Simulation summary

According to DFT (PBEsol), the (101) surface of Ti2TaCo3 (P4/mmm) (5.5 Å film) has a surface energy of 2.7 J/m^2. At the MS0 level, a neutral nickel-on-silver antisite (Ni_Ag) in Ag1 Al5 Ni4 (P4/mmm, no. 123) (40-atom supercell) shows a D(E) averaged from about 0.4 eV below to about 0.4 eV above EF of 0.365 states/eV per atom. At the GAM level, MgCdZnSe3 (P63mc) shows a mh* (harmonic average over directions) of 0.380 m₀. According to DFT (PBEsol), Ca1 Fe1 Ge2 Ir1 (I-4m2, no. 119) has a D(E) averaged from about 0.2 eV below to about 0.2 eV above EF of 0.708 states/eV per atom, a degree of spin polarisation around EF of -53.00 %, an isotropic shear modulus μ (Hill approximation) of 56.37 GPa, a Young's modulus E in the Hill approximation of 145.9 GPa, a C11 of 195.6 GPa and a C12 of 70.22 GPa. According to rev-vdW-DF2, an ultrathin sheet of Nb1 S4 W1 (Cm, no. 8) (1L) has an E_vac − EF of 6.1 eV. According to r2SCAN+D3(BJ)-ATM, a neutral missing chlorine atom (V_Cl) in Br2 Cl4 Ge1 Rb2 (I4/mmm, no. 139) (pure-element reservoirs, 36-atom supercell) (remark: doubtful: it includes the strain energy of another functional's geometry) has an E_f of 2.0 eV. At the vdW-DF-C09 level, a (010)-oriented surface of Cu1 V3 (Cmmm, no. 65) (3.9 Å thin film) shows a D(E) averaged from about 0.2 eV below to about 0.2 eV above EF of 1.245 states/eV per atom. According to DFT (LDA), a neutral Rb vacancy in Cs3RbCu2P2 (Pm) (32-atom cell, from the pure elements) (remark: doubtful: it includes the strain energy of another functional's geometry) has an E_f of 1.0 eV. At the DFT (r2SCAN) level, a (100)-oriented surface of Li1 Na1 O2 Zn1 (C2/m, no. 12) (21.1 Å thin film) shows a surface energy of 0.6 J/m^2. At the SevenNet-l3i5 (machine-learned potential) level, a (010)-oriented surface of Ag2 Au1 F6 Ga1 (C2/m, no. 12) (17.1 Å thin film) shows a surface energy of 0.2 J/m^2. According to PET-OMat-S (machine-learned potential), Ca3 Rh1 Sn3 (C2/m, no. 12) has an incompressibility of 47 GPa. At the HISS level, a (100)-oriented surface of Cu1 La3 (Pnma, no. 62) (3.5 Å thin film) shows a computed E_gap of 0.0 eV. At the hybrid DFT (HSE06) level, a substitutional selenium impurity at the magnesium site (Se_Mg) in Ge1 Mg1 P2 (I-42d, no. 122) (substituted fraction x = 1/8) (remark: doubtful: it includes the strain energy of another functional's geometry) shows a substitutional energy of 2.9 eV. According to hybrid DFT (HSE06), a (110)-oriented surface of Co1 Fe2 (I4/mmm, no. 139) (4.0 Å thin film) (remark: doubtful: the cells may be in different spin or electronic states, so their differences needn't come from the stated change) has an E_vac − EF of 4.8 eV. According to EAM (force field), TiMoAg3Al3 (Pmmm) has a mean atomic volume of 17 Å3/atom. According to DFT (r2SCAN), a neutral missing indium atom (V_In) (site 5 of 5) in Ag1 In5 Ni2 Pd2 (P3m1, no. 156) (pure-element reservoirs, 30-atom supercell) has an E_f of 2.4 eV. At the rev-vdW-DF2 level, Se substituting for I (site 2 of 2) in beta-BiI (C2/m) (1 in 12) (remark: doubtful) shows a substitutional energy of 0.9 eV. According to DFT (PBEsol), Ag1 Al1 Au1 Y1 (F-43m, no. 216) has a lowest q = 0 optical phonon frequency ν_opt (minus sign if imaginary) of 78.43 1/cm. As measured, Nb5 Te4 (I4/m) has a volume of 21.63 Å³/atom (diffraction). At the HSE12s level, Nb5 Te4 (I4/m, no. 87) shows a mean atomic volume of 21 Å3/atom. At the hybrid DFT (HSE06) level, As substituting for Si (next to 1 Hf, 5 Si, 1 Ta and 3 V) in HfTaVSi6 (P2) (1 in 24) shows a substitutional energy of 0.2 eV. At the WC level, a (100)-oriented surface of Ba2 Bi1 (I4/mmm, no. 139) (7.8 Å thin film) (remark: doubtful: it includes the strain energy of another functional's geometry) shows a surface energy of 0.6 J/m^2. According to PET-OMAD-S (machine-learned potential), a substitutional cadmium impurity at the gold site (Cd_Au) in Au4 Cu4 Ge1 (I4/mmm, no. 139) (substituted fraction x = 1/12) has a substitutional energy of 0.0 eV. At the GAM level, a (001)-oriented surface of Ca4 Ir1 Zn1 (C2/c, no. 15) (8.2 Å thin film) shows a D(E) averaged from about 0.2 eV below to about 0.2 eV above EF of 0.823 states/eV per atom. At the DFT (PBEsol) level, In substituting for Zr (6-fold site) in Zr3Ge2SiN8 (Imm2) (1 in 6) shows a substitutional energy of 5.3 eV.